When rhombohedral In3 O6 V1 [R-3, #148] is calculated with r2SCAN+U (remark: without LO-TO splitting), the highest-frequency Γ mode without LO–TO splitting is 663 1/cm. When monoclinic silver(I) carbonate [P21/m, #11] is calculated with DFT (r2SCAN), the heat of formation is -0.85 eV atom⁻¹. In the lab, it shows a formation enthalpy of -505.8 kJ/mol (powder, 298 K, standard thermochemical value). We ran hybrid DFT (HSE06) on tetragonal ordered Mg0.5Zn0.5S [I-42d, #122] and found that its calculated band gap is 3.98 eV. When hexagonal B1 Sn3 Zr5 [P63/mcm, #193] is calculated with r2SCAN, from the optical spectrum, the ħω_p (Drude) is 2.71 eV. We ran DFT (r2SCAN) on a monoclinic B1 Mn1 O3(10-1) slab [C2/c, #15] and found that its E_vac − E_VBM is 6.71 eV. We ran DFT (r2SCAN) on CuCoBr4 [I-4] and found that its B_0 is 10 GPa. When SrHgPb [P63mc] is calculated with r2SCAN+rVV10, the shear modulus G is 25 GPa and the tensile modulus is 63 GPa. We ran r2SCAN+U on rhombohedral Cr3 Mo1 O6 [R3, #146] and found that its maximum on-site magnetic moment is 2.47 μ_B, its saturation magnetic polarisation J_s is 0.00 T and its magnetic energy difference ΔE = E_other − E_FM (lowest-energy other order) is -86 meV per magnetic atom. When tetragonal Ag1 Ga5 S8 [P-42m, #111] is calculated with Boltzmann equation in r2SCAN, the coherence fraction κ_C/(κ_P + κ_C) at 300 K from r2SCAN BTE calculations is 3.87 %, the ratio of maximum to minimum directional lattice thermal conductivity at 300 K from the Boltzmann transport equation with the r2SCAN functional is 3.91, the 300 K lattice thermal conductivity (LTC) in the lowest-κ direction from r2SCAN Boltzmann transport calculations is 1.36 W m⁻¹ K⁻¹, the average relative linewidth ⟨Γ/ω⟩ at 300 K from the r2SCAN phonon Boltzmann equation is 1.74 % and the orientationally averaged κ_lat at 300 K from r2SCAN is 3.98 W m⁻¹ K⁻¹. When the (111) surface of PtInGe [F-43m] is calculated with DFT (r2SCAN), the surface energy per unit area is 0.83 J/m². We ran DFT (r2SCAN) on TlWSbO6 [Ima2] and found that its mass density is 7.35 g/cm3, its ΔE vs. competing phases is -32 meV per atom and its atomization energy per atom is 5.13 eV atom⁻¹. We ran r2SCAN+U on V12O29 [Pm] and found that its volume per atom is 12.9 A^3/atom.